Q: What does HSE06 give for InLiSe$_{3}$SiTe [P1]?
A: The calculated smallest direct gap is 2.55 eV and the calculated band gap with SOC is 2.43 eV.

Q: What does HSE06 give for Cl$_{2}$O$_{3}$Si$_{2}$ [R-3]?
A: The calculated smallest direct gap is 7.33 eV.

Q: What does HSE06 give for BiNa$_{3}$O$_{4}$ [P2/c]?
A: The calculated smallest direct gap is 2.75 eV and the calculated band gap with SOC is 2.64 eV.
Experimentally, it has a band gap of 2.61 eV (monoclinic, powder).

Task: estimate the HSE06 result for As$_{4}$Na$_{6}$O$_{16}$Zn$_{3}$ [I-43d].
Answer: calculated smallest direct gap 5.00 eV